When MgGeSe3 [R-3] is calculated with PET-OMAD-S (machine-learned potential), the elastic stiffness constant C44 is 18.63 GPa, the Poisson's ratio (Voigt–Reuss–Hill average) is 0.339, the polycrystalline longitudinal sound velocity is 4.247 km s⁻¹, the transverse elastic wave velocity in the polycrystal is 2.097 km s⁻¹ and the ΘD (elastic) is 249.5 K.

We ran PET-OMAD-S (machine-learned potential) on AlB2-type titanium diboride [P6/mmm] and found that its elastic stiffness constant C44 is 238.8 GPa, its maximum phonon frequency at Γ (simulation cell) is 887.0 cm^-1, its Poisson's ratio (Voigt–Reuss–Hill average) is 0.118, its polycrystalline longitudinal sound velocity is 11.17 km s⁻¹, its transverse elastic wave velocity in the polycrystal is 7.353 km s⁻¹ and its ΘD (elastic) is 1180 K. In experiments on it, the C44 is 250 GPa (single crystal), the Poisson's ratio is 0.11 (ceramic, hot pressed), the longitudinal speed of sound is 10930 m/s (ceramic, about 1% porous, ultrasonic), the transverse speed of sound is 7450 m/s (ceramic, ultrasonic) and the Debye temperature is 842 K.

When zinc-blende boron monophosphide [F-43m] is calculated with DFT (PBEsol), the elastic stiffness constant C44 is 188.4 GPa, the Poisson's ratio (Voigt–Reuss–Hill average) is 0.134, the hardness (Vickers, empirical estimate) is 24.72 GPa, the polycrystalline longitudinal sound velocity is 11.35 km s⁻¹, the transverse elastic wave velocity in the polycrystal is 7.383 km s⁻¹ and the ΘD (elastic) is 1066 K. When it is measured, the C44 is 160 GPa (zincblende, 298 K, Brillouin scattering), the Poisson's ratio is 0.19, the Knoop hardness is 3200 kgf/mm², or 31.38 GPa (100 g load) and the Debye temperature is 980 K (sphalerite, approximate, low-temperature form).

We ran PET-OMAD-S (machine-learned potential) on Nb4CN3 [P4/mmm] and found that its elastic stiffness constant C44 is 108.8 GPa, its Poisson's ratio (Voigt–Reuss–Hill average) is 0.288, its polycrystalline longitudinal sound velocity is 7.799 km s⁻¹, its transverse elastic wave velocity in the polycrystal is 4.252 km s⁻¹ and its ΘD (elastic) is 642.1 K.

We ran PET-OMAD-S (machine-learned potential) on calcite-type aluminium orthoborate [R-3c] and found that its elastic stiffness constant C44 is 101.2 GPa, its Poisson's ratio (Voigt–Reuss–Hill average) is 0.232, its polycrystalline longitudinal sound velocity is 10.31 km s⁻¹, its transverse elastic wave velocity in the polycrystal is 6.094 km s⁻¹ and its ΘD (elastic) is 1008 K.

We ran DFT (PBEsol) on InN (indium mononitride) (+0.5% [0001] uniaxial strain) and found that its elastic stiffness constant C44 is 47.27 GPa, its strain energy is 0.200 meV/atom, its σ_uniaxial (tensile > 0) is 0.866 GPa, its Poisson's ratio (Voigt–Reuss–Hill average) is 0.323, its polycrystalline longitudinal sound velocity is 5.474 km s⁻¹ and its transverse elastic wave velocity in the polycrystal is 2.801 km s⁻¹. Experiment gives InN (P63mc) a C44 of 55 GPa (film, grazing-incidence inelastic x-ray scattering).

When ordered Ga0.5Al0.5N [R-3m] is calculated with PET-OMAD-S (machine-learned potential), the elastic stiffness constant C44 is 128.9 GPa, the Poisson's ratio (Voigt–Reuss–Hill average) is 0.239, the polycrystalline longitudinal sound velocity is 8.923 km s⁻¹, the transverse elastic wave velocity in the polycrystal is 5.227 km s⁻¹ and the ΘD (elastic) is 834.0 K.

We ran PET-MAD-S 1.6 (machine-learned potential) on HfTaNb2N4 [P-6m2] and found that its elastic stiffness constant C44 is 175.7 GPa, its Poisson's ratio (Voigt–Reuss–Hill average) is 0.203, its polycrystalline longitudinal sound velocity is 6.551 km s⁻¹, its transverse elastic wave velocity in the polycrystal is 4.001 km s⁻¹ and its ΘD (elastic) is 594.4 K.

When BeTaSi [P63/mmc] is calculated with PET-OMAD-S (machine-learned potential), the elastic stiffness constant C44 is 137.8 GPa, the Poisson's ratio (Voigt–Reuss–Hill average) is 0.210, the polycrystalline longitudinal sound velocity is 5.921 km s⁻¹, the transverse elastic wave velocity in the polycrystal is 3.587 km s⁻¹ and the ΘD (elastic) is 506.1 K.

When W2MoC3 [P-6m2] is calculated with SevenNet-0 (machine-learned potential), the elastic stiffness constant C44 is 139.8 GPa, the Poisson's ratio (Voigt–Reuss–Hill average) is 0.339, the polycrystalline longitudinal sound velocity is 6.561 km s⁻¹, the transverse elastic wave velocity in the polycrystal is 3.237 km s⁻¹ and the ΘD (elastic) is 493.5 K.

When AlBNAs [R3m] is calculated with PET-OMat-S (machine-learned potential), the elastic stiffness constant C44 is 67.62 GPa, the Poisson's ratio (Voigt–Reuss–Hill average) is 0.223, the polycrystalline longitudinal sound velocity is 8.085 km s⁻¹, the transverse elastic wave velocity in the polycrystal is 4.829 km s⁻¹ and the ΘD (elastic) is 682.3 K.

When TiTaNbC3 [I4mm] is calculated with MACE-MPA-0 (machine-learned potential), the elastic stiffness constant C44 is 179.0 GPa, the Poisson's ratio (Voigt–Reuss–Hill average) is 0.235, the polycrystalline longitudinal sound velocity is 8.143 km s⁻¹, the transverse elastic wave velocity in the polycrystal is 4.795 km s⁻¹ and the ΘD (elastic) is 712.9 K.

We ran DFT (PBEsol) on LaCuO2 [C2/m] (remark: doubtful: it relaxed to a cell whose proportions differ from the given one's by over 8%) and found that its elastic stiffness constant C44 is 10.69 GPa, its Poisson's ratio (Voigt–Reuss–Hill average) is 0.388, its polycrystalline longitudinal sound velocity is 5.158 km s⁻¹, its transverse elastic wave velocity in the polycrystal is 2.211 km s⁻¹ and its ΘD (elastic) is 285.3 K.

When Pd (palladium) is calculated with rVV10, the elastic stiffness constant C44 is 61.24 GPa, the ħω_p (directional average) is 6.828 eV, the direction-averaged ρλ is 4.502 10⁻¹⁶ Ω m², the Poisson's ratio (Voigt–Reuss–Hill average) is 0.385, the polycrystalline longitudinal sound velocity is 4.381 km s⁻¹ and the transverse elastic wave velocity in the polycrystal is 1.892 km s⁻¹. When Pd (Fm-3m) is measured, the C44 is 71.7 GPa (single crystal, 300 K, adiabatic), the plasma energy is 6.5 eV (crystalline, Drude range up to 0.16 eV, damping 0.16 eV, optical), the Poisson's ratio is 0.394 (fcc), the longitudinal speed of sound is 4372 m/s, or 4.372 km/s (polycrystal, 293 K) and the transverse speed of sound is 2.005 km/s (cubic, 0 K).

When CdSnSSe [R3m] is calculated with DFT (PBEsol), the elastic stiffness constant C44 is 29.02 GPa, the Poisson's ratio (Voigt–Reuss–Hill average) is 0.331, the polycrystalline longitudinal sound velocity is 4.037 km s⁻¹, the transverse elastic wave velocity in the polycrystal is 2.029 km s⁻¹ and the ΘD (elastic) is 237.8 K.

We ran DFT (PBEsol) on Heusler TiCu2In and found that its elastic stiffness constant C44 is 92.84 GPa, its Poisson's ratio (Voigt–Reuss–Hill average) is 0.332, its polycrystalline longitudinal sound velocity is 5.039 km s⁻¹, its transverse elastic wave velocity in the polycrystal is 2.530 km s⁻¹ and its ΘD (elastic) is 346.0 K.

When Ga2AlSb3 [I-4m2] is calculated with PET-OMAD-S (machine-learned potential), the elastic stiffness constant C44 is 36.02 GPa, the Poisson's ratio (Voigt–Reuss–Hill average) is 0.263, the hardness (Vickers, empirical estimate) is 4.121 GPa, the polycrystalline longitudinal sound velocity is 4.067 km s⁻¹, the transverse elastic wave velocity in the polycrystal is 2.308 km s⁻¹ and the ΘD (elastic) is 249.5 K.

When scheelite-type barium tungsten oxide [I4_1/a] is calculated with PET-OMAD-S (machine-learned potential), the elastic stiffness constant C44 is 26.23 GPa, the Poisson's ratio (Voigt–Reuss–Hill average) is 0.321, the polycrystalline longitudinal sound velocity is 3.797 km s⁻¹, the transverse elastic wave velocity in the polycrystal is 1.950 km s⁻¹ and the ΘD (elastic) is 255.2 K.

When LuS [Fm-3m] (on the lattice of LaS) is calculated with DFT (r2SCAN), the elastic stiffness constant C44 is 3.24 GPa, the ħω_p (directional average) is 5.822 eV, the direction-averaged ρλ is 11.13 10⁻¹⁶ Ω m², the Poisson's ratio (Voigt–Reuss–Hill average) is 0.355, the polycrystalline longitudinal sound velocity is 1.935 km s⁻¹ and the transverse elastic wave velocity in the polycrystal is 0.916 km s⁻¹.

When KBrF4 (potassium tetrafluoridobromate(III)) [I4/mcm] is calculated with PET-OMAD-S (machine-learned potential), the elastic stiffness constant C44 is 9.53 GPa, the Poisson's ratio (Voigt–Reuss–Hill average) is 0.293, the polycrystalline longitudinal sound velocity is 3.288 km s⁻¹, the transverse elastic wave velocity in the polycrystal is 1.779 km s⁻¹ and the ΘD (elastic) is 226.5 K.

We ran MACE-MPA-0 (machine-learned potential) on TiMoN2 [P-6m2] and found that its elastic stiffness constant C44 is 86.11 GPa, its Poisson's ratio (Voigt–Reuss–Hill average) is 0.321, its polycrystalline longitudinal sound velocity is 8.578 km s⁻¹, its transverse elastic wave velocity in the polycrystal is 4.401 km s⁻¹ and its ΘD (elastic) is 685.2 K.

When NaCl-type scandium monobismuthide is calculated with DFT (PBEsol), the elastic stiffness constant C44 is 21.39 GPa, the Poisson's ratio (Voigt–Reuss–Hill average) is 0.279, the polycrystalline longitudinal sound velocity is 3.702 km s⁻¹, the transverse elastic wave velocity in the polycrystal is 2.050 km s⁻¹ and the ΘD (elastic) is 228.9 K.

We ran PET-OMAD-S (machine-learned potential) on NiAs-type titanium monosulphide and found that its elastic stiffness constant C44 is 168.1 GPa, its Poisson's ratio (Voigt–Reuss–Hill average) is 0.195, its polycrystalline longitudinal sound velocity is 7.745 km s⁻¹, its transverse elastic wave velocity in the polycrystal is 4.768 km s⁻¹ and its ΘD (elastic) is 646.1 K.

We ran PET-OMat-S (machine-learned potential) on TiSiC2 [R3m] and found that its elastic stiffness constant C44 is 32.03 GPa and its Poisson's ratio (Voigt–Reuss–Hill average) is 0.325.